Calculations on GaAlY in #187 with DFT (LDA) (remark: doubtful: it relaxed to a cell whose proportions differ from the given one's by over 8%) yield a cell volume per atom of 19 A^3/atom.
Calculations on InZr2N in #166 with rev-vdW-DF2 yield a cell volume per atom of 18 A^3/atom.
With r²SCAN+SOC, we obtain for ThRbCsGeS4 in #10 a cell volume per atom of 29 A^3/atom.
With DFT-HSE06, we obtain for VCrC in P3m1 (remark: doubtful: the cells may be in different spin or electronic states, so their differences needn't come from the stated change) a cell volume per atom of 10 A^3/atom.
Calculations on Cd2ZnO3 in #36 with SevenNet-0+D3(BJ) (machine-learned potential) yield a cell volume per atom of 15 A^3/atom.
Calculations on Zn2Cd2CaTe5 in #160 ([0001] axis strained uniaxially by -0.75%) with DFT-HSE06 yield a cell volume per atom of 34 A^3/atom.
Calculations on Sc4Se3STe2 in C2 (+1% biaxial strain in the (010) plane) with DFT-r2SCAN yield a cell volume per atom of 27 A^3/atom.
With r²SCAN-L, we obtain for Al2LaSi2 in #164 ((0001)-plane biaxial strain: +2%) a cell volume per atom of 22 A^3/atom.
Calculations on As2Te5 in #43 with DFT (LDA) yield a cell volume per atom of 36 A^3/atom.
Calculations on alpha-bismuth ferrite ((10-10)-plane biaxial strain: +2%) with DFT-r2SCAN yield a cell volume per atom of 13 A^3/atom. Measurements on unstrained BiFeO3 (R3c) find a volume of 12.40 Å³/atom (10 K, diffraction).
Calculations on AgTiF6 in #2 with HISS yield a cell volume per atom of 16 A^3/atom. In the lab, AgTiF6 (P-1) shows a volume of 14.10 Å³/atom (diffraction).
Calculations on SnCN2 in #194 with DFT-PBEsol yield a cell volume per atom of 16 A^3/atom.
With vdW-DF, we obtain for CuRuLaB2 in #119 a cell volume per atom of 15 A^3/atom.
Calculations on SnRh6Mo in #123 with DFT (LDA) yield a cell volume per atom of 14 A^3/atom.
Calculations on Zn3Sr2Ge in #25 with DFT-PBEsol yield a cell volume per atom of 24 A^3/atom.
With r²SCAN+SOC, we obtain for KBa2InBr6 in R3 a cell volume per atom of 43 A^3/atom.
With DFT-PBEsol, we obtain for YLiSSe in #160 a cell volume per atom of 21 A^3/atom.
Calculations on monoclinic zirconia with PET-MAD-S 1.6 (machine-learned potential) yield a cell volume per atom of 12 A^3/atom. Experimentally, it has a volume of 11.70 Å³/atom (diffraction).
Calculations on Cd4SSe2Te in #115 (external pressure of 2 GPa) with WC yield a cell volume per atom of 28 A^3/atom.
Calculations on SnSeS4 in #10 (external pressure of 4 GPa) with optB88-vdW yield a cell volume per atom of 21 A^3/atom.
With PET-OMat-S (machine-learned potential), we obtain for Al3Fe4 in #139 ([001] axis strained uniaxially by +1.5%) a cell volume per atom of 13 A^3/atom.
Calculations on V2Ba2Se2OF2 in #139 with MACE-MPA-0 (machine-learned potential) (remark: not the ground state) yield a cell volume per atom of 20 A^3/atom.
With DFT-r2SCAN, we obtain for zinc tin phosphide in #115 ((001)-plane biaxial strain: -2%) a cell volume per atom of 22 A^3/atom.
Calculations on NbMoTiC3 in #5 with DFT-PBEsol (remark: doubtful: it relaxed to a cell whose proportions differ from the given one's by over 8%) yield a cell volume per atom of 10 A^3/atom.